Simulation summary

rev-vdW-DF2 predicts that SnZnTe₂ (space group No. 31) has a D_calc of 5.550 g/cm3, an average distance from each atom to its closest neighbor of 2.712 Å, an a of 4.341 Å, a unit-cell parameter b of 4.774 Å, a lattice constant c of 12.68 Å and an average distance from the Sn site to its 3 nearest neighbors of 3.014 Å.
r²SCAN+rVV10 gives YScN₂ (space group No. 156) a calculated bandgap energy of 0.33 eV.
DFT (PBEsol) predicts that ScAgO₂ (space group No. 160) has a V/N of 12.9 Å³/atom.
DFT-LDA gives B2 TiRu (under 4.5 GPa) a V/N of 13.6 Å³/atom. Experiment gives TiRu (Pm-3m) at ambient pressure a volume of 14.47 Å³/atom (diffraction).